Computed values

Q: What does r2SCAN give for a neutral W-on-Si antisite (next to 2 Nb, 5 Si and 3 W) in WNbSi4 [C2/m] (36-atom cell, from the pure elements) (remark: doubtful: it includes the strain energy of another functional's geometry)?
A: The formation energy is 2.58 eV.

Task: estimate the MACE-MPA-0 (machine-learned potential) result for In$_{Cd}$ (next to 3 S and 1 Te) in Cd$_2$MgS$_3$TeZn [Pm, monoclinic] (1 in 8).
Answer: substitution energy 0.39 eV

Q: What does PBEsol give for the Fe(111) surface [Fm$\bar{3}$m, cubic] (21.6 Å film) (remark: doubtful)?
A: The work function is 5.31 eV.
In the lab, Fe (Im-3m) shows a work function of 4.81 eV ((111) face).

Q: What does PET-MAD-S 1.6 (machine-learned potential) give for Ge3Sn3P6N2 [P-6]?
A: The bulk modulus is 46 GPa.

Q: What does PBE+D3(BJ) give for Hf$_3$S$_5$Se [P31m, trigonal]?
A: The hole mass (harmonic mean over directions) is 0.593 m_e, the shear modulus (Hill average) is 27.60 GPa, the Young's modulus (Hill average) is 66.68 GPa, the highest zone-centre vibration of the computed cell is 321.9 cm⁻¹, the energy of mixing from HfSe2 and HfS2 in the P-3m1 structure is 1.308 meV/atom and the Poisson's ratio (Hill average) is 0.208.

Q: What does PBEsol give for the (110) surface of L10 NiPt [P4/mmm] (17.1 Å film)?
A: The density of states within about 0.2 eV of the Fermi level is 1.539 states/eV per atom, the spin polarisation near the Fermi level is -49.55 % and the largest spin moment on one atom is 0.842 μB.

Q: What does LDA give for the (11-20) surface of GaAlN2 [P3m1] (9.5 Å film) (remark: doubtful: it includes the strain energy of another functional's geometry)?
A: The surface energy is 2.39 J/m2.

Task: estimate the PBEsol result for the Al$_2$Ga$_3$InSb$_6$(010) surface [Cm, monoclinic] (13.1 Å film).
Answer: ionization potential 4.62 eV

Task: estimate the BLYP+D3(BJ) result for CaH$_4$Sr [Pmc2$_1$, orthorhombic].
Answer: volume 12.7 Å³/atom

Task: estimate the MACE-MPA-0+D3(BJ) (machine-learned potential) result for BaSnHfZrO6 [Fmm2].
Answer: transverse speed of sound in a polycrystal 3.005 km/s and elastic Debye temperature 407.3 K

Task: estimate the HSE06@PBE result for MgO$_2$Sn [P2$_1$/m, monoclinic].
Answer: computed band gap 2.81 eV

Q: What does LDA give for the AsGa$_3$PSb(11$\bar{2}$0) surface [P3m1, trigonal] (8.1 Å film)?
A: The ionization potential is 5.08 eV.

Q: What does PBE give for AlMgO$_4$Sc [R3m, rhombohedral]?
A: The volume is 11.0 Å³/atom.

Q: What does HSE06@PBE give for the α-quartz O$_2$Si(0001) surface (7.4 Å film)?
A: The electron affinity is 4.42 eV.
Experimentally, O2Si (amorphous) has an electron affinity of 0.9 eV (300 K, approximate).

Q: What does PBEsol give for N$_2$NbTa [C2, monoclinic] (remark: doubtful)?
A: The hole mass (harmonic mean over directions) is 0.783 m_e.

Task: estimate the PBEsol result for the (0001) surface of rhombohedral Bi [R-3m] (7.8 Å film).
Answer: work function 4.18 eV
Experiment gives Bi (rhombohedral, R-3m) a work function of 4.34 eV.